Computed values

Formula & Symmetry & System & Method & Remark & Result & experiment \\
\hline
C$_{12}$H$_{24}$As$_{2}$Te$_{2}$ & P$\bar{1}$, #2 & - & DFT (LDA) & doubtful: it includes the strain energy of another functional's geometry & heat of formation -0.1 eV atom⁻¹ & - \\
wurtzite ZnTe & P6$_{3}$mc, #186 & - & DFT-PBEsol & - & V/N 28 Å³ per atom & volume 27.59 Å³/atom (diffraction) \\
PtVSe2Te2 & Cm, #8 & collinear up-up-down state & DFT (LDA) & - & largest atomic spin magnetic moment 0.521 Bohr magnetons; density of states within about 0.4 eV of the Fermi energy 0.613 states/eV per atom; spin polarization near E$_{F}$ 12.84 % & - \\
Pd$_{3}$Cu$_{3}$Sn$_{2}$ & Pmmm, #47 & constrained to the Ni$_{3}$Cu$_{3}$Sn$_{2}$ lattice & DFT-r2SCAN & - & density of states within about 0.2 eV of the Fermi energy 0.340 states/eV per atom; polycrystalline shear modulus in the Voigt-Reuss-Hill approximation 67.90 GPa; VRH-averaged elastic modulus E 188.6 GPa; ν$_{H}$ 0.389; polycrystalline longitudinal sound velocity 5.638 km s⁻¹; transverse elastic wave velocity in the polycrystal 2.402 km s⁻¹ & - \\
eta-AuSn$_{4}$ & Ccce, #68 & +3% [010] uniaxial strain & DFT-PBEsol & doubtful & strain energy per atom 2.817 meV/atom & - \\
SrMnZn$_{3}$ & Pm$\bar{3}$m, #221 & - & DFT-r2SCAN & not the ground state & mass per unit volume 4.938 g/cc; mean nearest-neighbour (NN) spacing 2.624 Å; a-axis length 4.847 Å; mean distance between the zinc site and the 2 closest atoms 2.424 Å & - \\
ordered AuAlS$_{1.5}$Te$_{0.5}$ & C2, #5 & - & DFT-HSE06 & - & reciprocal of the direction-averaged inverse hole effective mass 0.593 m_0 & - \\
Hf$_{3}$CdC & Cmcm, #63 & - & PET-OMat-S (machine-learned potential) & - & heat of formation -0.5 eV atom⁻¹ & - \\